DFT results

## LuRh₂As₂ (lutetium rhodium arsenide) in P4/nmm, no. 129
MACE-MPA-0 (machine-learned potential) results
remark: doubtful: it relaxed to a cell whose proportions differ from the given one's by over 8%; without LO-TO splitting
highest optical phonon frequency at Γ: 264 1/cm

## InGa₄AlP₆ (indium gallium aluminum phosphide) in R3, no. 146, (0001) plane strained biaxially by -1%
GGA-PBEsol results
remark: without LO-TO splitting
highest optical phonon frequency at Γ: 447 1/cm

## alpha-PbO2-type tin dioxide
GGA-PBEsol results
remark: without LO-TO splitting
highest optical phonon frequency at Γ: 713 1/cm
lab value: SnO2 (rutile, P42/mnm): highest zone-centre phonon = 776 cm⁻¹ (single crystal, B2g, Raman)

## MgI₂ (magnesium iodide) in R3̄m, no. 166, (0001) plane strained biaxially by +3%
LDA results
remark: without LO-TO splitting
highest optical phonon frequency at Γ: 250 1/cm

## TiTaC2 in Pmmn, +2.4% uniaxial strain along [100]
r²SCAN results
remark: without LO-TO splitting
highest optical phonon frequency at Γ: 657 1/cm

## BaLiAgGeSe₄ in I4̄, no. 82, +3% uniaxial strain parallel to [001]
GGA-PBEsol results
remark: without LO-TO splitting
highest optical phonon frequency at Γ: 325 1/cm

## BeZnS₂ (beryllium zinc sulfide) in P3m1, no. 156
PBE+D3(BJ) results
remark: without LO-TO splitting
highest optical phonon frequency at Γ: 576 1/cm

## WGeSi in I4mm, no. 107, (001) plane strained biaxially by +0.75%
GGA-PBE results
remark: without LO-TO splitting
highest optical phonon frequency at Γ: 357 1/cm

## Li₇AgO₄ (lithium silver oxide) in P4̄3m, no. 215, lattice fixed to that of NaLi₇O₄
GGA-PBE results
remark: without LO-TO splitting
highest optical phonon frequency at Γ: 641 1/cm

## Sc₂YN₃ (scandium yttrium nitride) in Immm, no. 71, lattice fixed to that of Sc₂InN₃
PET-OMat-S (machine-learned potential) results
remark: without LO-TO splitting
highest optical phonon frequency at Γ: 560 1/cm

## NbS₂ (niobium disulfide), free-standing 2D crystal
GFN1-xTB (tight binding) results
remark: without LO-TO splitting
highest optical phonon frequency at Γ: 349 1/cm

## K4PBr in R-3m
PET-OMAD-S (machine-learned potential) results
remark: without LO-TO splitting
highest optical phonon frequency at Γ: 216 1/cm

## SrPbHf₂S₆ (strontium lead hafnium sulfide) in Amm2, no. 38
MACE-MPA-0 (machine-learned potential) results
remark: without LO-TO splitting
highest optical phonon frequency at Γ: 383 1/cm

## Pt2HgCoO4 in P2/m
MACE-MPA-0 (machine-learned potential) results
remark: without LO-TO splitting
highest optical phonon frequency at Γ: 546 1/cm

## ordered Sn₀.₁₂₅Si₀.₃₇₅Ge₀.₅ in Pmm2, no. 25, (001) plane strained biaxially by +2%
PET-OMat-S (machine-learned potential) results
remark: without LO-TO splitting
highest optical phonon frequency at Γ: 376 1/cm

## wurtzite aluminum phosphide, -1% uniaxial strain parallel to [11̄00]
GGA-PBEsol results
remark: without LO-TO splitting
highest optical phonon frequency at Γ: 436 1/cm

## TiO2(B) in C2/m, at 6 GPa
GGA-PBE results
remark: without LO-TO splitting
highest optical phonon frequency at Γ: 851 1/cm
lab value: TiO2 (C2/m): highest zone-centre phonon = 857 cm⁻¹ (nanostructure, Raman spectroscopy)

## In₆PAs₅ in P3m1, no. 156
SevenNet-l3i5 (machine-learned potential) results
remark: without LO-TO splitting
highest optical phonon frequency at Γ: 311 1/cm

## TaIrO4 in P21/c
RPBE results
remark: without LO-TO splitting
highest optical phonon frequency at Γ: 769 1/cm

## Ga₄PAs₂Sb in Pm, no. 6
PET-MAD-S 1.6 (machine-learned potential) results
remark: without LO-TO splitting
highest optical phonon frequency at Γ: 334 1/cm

## tetragonal zirconia
RPBE results
remark: without LO-TO splitting
highest optical phonon frequency at Γ: 613 1/cm
lab value: highest zone-centre phonon = 648 cm⁻¹ (tetragonal, powder, Raman spectroscopy)

## TaVN₂ (tantalum vanadium nitride) in P6̄m2, no. 187, (0001) plane strained biaxially by -1%
r²SCAN results
remark: without LO-TO splitting
highest optical phonon frequency at Γ: 665 1/cm

## KSnH₃ (potassium tin hydride) in Pm3̄m, no. 221
PET-OMat-S (machine-learned potential) results
remark: without LO-TO splitting
highest optical phonon frequency at Γ: 530 1/cm

## PbSnSeTe in R3m, no. 160, P = 1 GPa
GGA-PBEsol results
remark: without LO-TO splitting
highest optical phonon frequency at Γ: 126 1/cm

## ordered Mg₀.₇₅Cd₀.₂₅O in Pm3̄m, no. 221, P = 1.5 GPa
GGA-PBEsol results
remark: without LO-TO splitting
highest optical phonon frequency at Γ: 576 1/cm

## RhCoAl₄ intermetallic in P4/mmm, no. 123
LDA results
remark: without LO-TO splitting
highest optical phonon frequency at Γ: 418 1/cm

## SnCO₄ in I4̄, no. 82, (001) plane strained biaxially by +1.2%
GGA-PBE results
remark: without LO-TO splitting
highest optical phonon frequency at Γ: 942 1/cm

## InAlNSb in P3m1, no. 156, +2% axial strain along [0001] at fixed cross-section
PET-OMat-S (machine-learned potential) results
remark: without LO-TO splitting
highest optical phonon frequency at Γ: 625 1/cm

## ordered AlP₀.₅As₀.₅ in P3m1, no. 156, (0001) plane strained biaxially by +3.6%
GGA-PBE results
remark: without LO-TO splitting
highest optical phonon frequency at Γ: 392 1/cm

## Sb₃AlPAs₃ in Pm, no. 6, lattice fixed to that of In₃AlPAs₃
PET-OMAD-S (machine-learned potential) results
remark: without LO-TO splitting
highest optical phonon frequency at Γ: 390 1/cm

## AgAl2Au in Cmmm
LDA results
remark: without LO-TO splitting
highest optical phonon frequency at Γ: 319 1/cm

## CdZnSeTe in Pmm2, no. 25, (100) plane strained biaxially by -2.4%
Stillinger-Weber (force field) results
remark: without LO-TO splitting
highest optical phonon frequency at Γ: 302 1/cm